[PBEsol] double perovskite NaBa₂ReO₆: mean atomic volume = 14.3 Å^3/atom; vs measured: volume 14.18 Å³/atom (diffraction)
[PBE] (112̄0) NiCuIn surface (P3m1, No. 156), film thickness 8.7 Å: WF = 4.38 eV
[HSE06] ZrNCl (R-3m): calculated band gap = 2.75 eV; vs measured: band gap 2.5 eV
[PBE] MgCdS2 (R-3m), neutral S vacancy, 28-atom cell, from the pure elements: defect formation energy = 2.32 eV
[PBE] (112̄0) PbCdTe₂ surface (R3̄m, No. 166), film thickness 8.8 Å: ionization potential (IP) = 4.63 eV
[r²SCAN+D3(BJ)] WMoS3Se (Cm), sheet, 2 layers (remark: doubtful): ionization potential (IP) = 5.81 eV
[PBEsol] ordered Sn₀.₅Ge₀.₅HfO₃, substitutional Nb impurity at the Hf site in a sheet, sublattice concentration 1/6: net magnetic moment of the simulation cell (spin only) = 1 Bohr magnetons, highest spin moment of any atom = 0.552 Bohr magnetons
[r2SCAN] C54 titanium digermanide (Fddd, No. 70): density of states within about 0.2 eV of the Fermi energy = 0.333 states/eV per atom
[optB86b-vdW] TiMo (Cmmm, No. 65) (remark: doubtful: it includes the strain energy of another functional's geometry): formation energy per atom = -0.09 eV per atom
[r2SCAN] (112̄0) ordered Ga₀.₈Al₀.₂P₀.₄As₀.₆ surface (R3m, No. 160), film thickness 5.9 Å: EA = 4.93 eV
[LDA] (010) ordered NiGe₀.₅Si₀.₅ surface (P2₁/m, No. 11), film thickness 5.1 Å: density of states within about 0.2 eV of the Fermi energy = 0.536 states/eV per atom
[LDA] karelianite (divanadium trioxide), (0001) surface plane, film thickness 4.7 Å: WF = 3.35 eV; vs measured: V2O3 (R-3c): work function 4.9 eV (photoemission spectroscopy)